First-principles data

Task: estimate the PBEsol result for WHfN2 [#187].
Answer: bulk modulus 320 GPa

Task: estimate the PBE+D3(BJ) result for TaWS2Se2 [P-6m2].
Answer: bulk modulus 59 GPa

Task: estimate the PBE result for Al5GaAsP5 [#25].
Answer: bulk modulus 79 GPa

Q: What does RPBE give for zinc-blende InAs?
A: The bulk modulus is 44 GPa.
As measured, InAs (F-43m) has a bulk modulus of 58 GPa.

Q: What does PET-MAD-S 1.6 (machine-learned potential) give for ordered W0.5Mo0.5Si2 [#12]?
A: The bulk modulus is 196 GPa.

Task: estimate the PBEsol result for InGaO3 [#148].
Answer: bulk modulus 189 GPa

Task: estimate the MACE-MPA-0 (machine-learned potential) result for Ni6PtFe [#123].
Answer: bulk modulus 212 GPa

Q: What does PET-OMat-S (machine-learned potential) give for TaAsP [#12]?
A: The bulk modulus is 129 GPa.

Task: estimate the PET-OMAD-S (machine-learned potential) result for Zn3HgS2Se2 [#8].
Answer: bulk modulus 65 GPa

Task: estimate the LDA result for Ga4TeSeS2 [#6] (remark: doubtful: it relaxed to a cell whose proportions differ from the given one's by over 8%).
Answer: bulk modulus 28 GPa

Q: What does MACE-MPA-0 (machine-learned potential) give for HfGe3Si4O16 [#1]?
A: The bulk modulus is 27 GPa.

Task: estimate the PBEsol result for Zn6SeS2Te3 [#157].
Answer: bulk modulus 59 GPa